When a substitutional Hf impurity at the Ti site (14-fold site) in NbTi5 (P6/mmm, No. 191) (1 out of 30) is calculated with DFT-PBE, the energy of substitution is 0.06 eV.

We ran DFT-PBEsol on the (10-11) surface plane of hcp Y (thickness t = 8.2 Å) and found that its surface energy σ is 1.09 J/m2.

We ran DFT (LDA) on TiMo2VTe8 (Pm) and found that its DOS near EF (about ±0.4 eV) is 0.531 states/eV per atom.

We ran DFT (LDA) on GaSb (I-4m2) and found that its DOS near EF (about ±0.2 eV) is 0.375 states/eV per atom and its average vF is 12.43 10⁵ m/s.

When the (11-20) surface of Lu (P63/mmc) (10.4 Å film) is calculated with DFT-PBEsol, the DOS near EF (about ±0.2 eV) is 1.714 states/eV per atom.

When In3MgAg8La4 (Pm-3m, No. 221) is calculated with DFT (r2SCAN), the ΔHf is -0.36 eV per atom.

When neutral Li in an interstitial position in GaInS3 (R32, No. 155) (30-atom supercell, elemental reference states) is calculated with DFT-PBEsol, the formation enthalpy is -1.10 eV.

When the (110) surface of Heusler TiRu2Al (Fm-3m) (8.5 Å film) is calculated with DFT-PBEsol, the DOS near EF (about ±0.2 eV) is 0.713 states/eV per atom.

We ran DFT-PBE on the (110) surface plane of AlInPt (F-43m, No. 216) (thickness t = 8.8 Å) and found that its vacuum work function is 4.28 eV.

We ran HSE06@PBE on the (100) surface of alpha-cristobalite SiO2 (P41212) (4.9 Å film) and found that its EA is 2.18 eV. Experiment gives SiO2 (amorphous) an electron affinity of 0.9 eV (300 K, approximate).

We ran DFT-PBE on Be5Fe2Al4 (C2/m) and found that its unit-cell parameter a is 7.552 Å, its unit cell dimension b is 4.387 Å and its lattice parameter c is 7.830 Å.

We ran DFT-PBE on a substitutional F impurity at the N site (next to 3 Ti and 3 Zr) in TiZr2N3 (P-3m1, No. 164) (x_F = 8.33%) and found that its DOS near EF (about ±0.4 eV) is 0.389 states/eV per atom.

When the (010) surface plane of ordered ZnS0.75Se0.25 (Cm, No. 8) (thickness t = 7.8 Å) is calculated with DFT-PBE, the average nearest-neighbor distance is 2.315 Å, the slab thickness between the outermost nuclei is 6.460 Å and the minimum distance between any two atoms is 2.278 Å.

We ran DFT (r2SCAN) on the (10-11) surface plane of SnP3 (R-3m, No. 166) (thickness t = 10.9 Å) and found that its vacuum work function is 4.49 eV.

When Mo4S4SeTe3 (P3m1, No. 156) is calculated with PBE+D3(BJ), the DOS near EF (about ±0.4 eV) is 0.083 states/eV per atom.

We ran DFT-PBEsol on a neutral Sr vacancy in SrZn2P2 (P-3m1) (30-atom cell, from the pure elements) and found that its formation enthalpy is 4.38 eV.

When a substitutional N impurity at the O site in CaCl2-type GeO2 (-1% (100) epitaxial strain, dopant fraction 1/16) is calculated with SCAN (remark: doubtful: it includes the strain energy of another functional's geometry), the energy of substitution is 4.34 eV.

When the (11-20) surface plane of Nb2Al (P6_3/mmc, No. 194) (thickness t = 4.6 Å) is calculated with DFT-PBEsol, the average nearest-neighbor distance is 2.674 Å, the slab thickness between the outermost nuclei is 2.847 Å and the minimum distance between any two atoms is 2.658 Å.

We ran SevenNet-0+D3(BJ) (machine-learned potential) on an atomically thin sheet of Sb4SSe3Te2 (Cm, No. 8) (2 layers thick) and found that its cleavage energy Ecl is 0.41 J/m2.

When the (11-20) surface plane of Ca2N (R-3m, No. 166) (thickness t = 8.9 Å) is calculated with DFT (LDA), the vacuum work function is 2.54 eV. When Ca2N (R-3m) is measured, the work function is 3.5 eV (photoemission).

We ran PET-OMat-S (machine-learned potential) on the (11-20) surface plane of ZnCdSSe (P3m1, No. 156) (thickness t = 4.1 Å) and found that its surface energy σ is 0.16 J/m2.

When the (11-20) surface plane of RuMoN2 (P6_3/mmc, No. 194) (thickness t = 5.7 Å) is calculated with optB88-vdW, the DOS near EF (about ±0.2 eV) is 0.612 states/eV per atom.

We ran revPBE+D3(BJ) on neutral P on the As site in Al6P3As2Sb (C2, No. 5) (36-atom supercell, elemental reference states) (remark: doubtful: it includes the strain energy of another functional's geometry) and found that its formation enthalpy is -0.26 eV.

When InBr (Cmcm, No. 63) is calculated with rev-vdW-DF2, the unit-cell parameter a is 4.510 Å, the unit cell dimension b is 12.34 Å, the lattice parameter c is 4.629 Å, the density ρ is 5.020 g/cm^3, the average nearest-neighbor distance is 3.034 Å and the mean interlayer spacing ⟨d⟩ is 6.170 Å. As measured, it has a = 4.46, b = 12.39, c = 4.73 Å (diffraction, on the paper's own axes) and a density of 4.96 g/cm³ (orthorhombic, 298 K).

We ran DFT-PBE on the (010) surface plane of Nb2O5 (Pmmn, No. 59) (thickness t = 19.3 Å) and found that its ionization potential is 5.75 eV. As measured, Nb2O5 (phase not stated) has an ionisation energy of 7.79 eV.

When Cu5Ca (P6/mmm, No. 191) is calculated with DFT-PBEsol, the unit-cell parameter a is 5.029 Å and the lattice parameter c is 3.986 Å. In the lab, Cu5Ca (P6/mmm) shows a = 5.082, c = 4.078 Å (Cu5Ca type).

When PtS2 (P-3m1, No. 164) is calculated with PBE+D3(BJ), the unit-cell parameter a is 3.583 Å, the lattice parameter c is 4.652 Å, the density ρ is 8.320 g/cm^3, the average nearest-neighbor distance is 2.396 Å and the mean interlayer spacing ⟨d⟩ is 4.652 Å. In experiments on PtS2 (P-3m1), a = 3.55 Å (CdI2 type) and the density is 7.66 g/cm³ (hexagonal, powder).

When an atomically thin sheet of 2H-WSSe (number of layers: 1) is calculated with DFT-PBE (remark: doubtful), the ionization potential is 5.76 eV.

When a (100) slab of NiSi (approximately 10 Å thick, with Al on the outermost Si sites) is calculated with DFT-PBE, the vacuum work function is 4.11 eV.

When the (11-20) surface of GaAlO3 (R3c) (4.9 Å film) is calculated with PET-OMAD-S (machine-learned potential), the surface energy σ is 1.68 J/m2.

We ran DFT-PBEsol on a substitutional Ge impurity at the Al site in layered α-AlLiO2 (biaxial ε∥ = +1% in (0001) ({111} in cubic indices), 1/13 substitution) and found that its energy of substitution is 6.08 eV.

We ran HSE06@PBE on the (11-20) surface plane of ferroelectric NbLiO3 (R3c, No. 161) (thickness t = 10.3 Å) and found that its EA is 3.09 eV. Experimentally, NbLiO3 (R3c) has an electron affinity of 1.5 eV.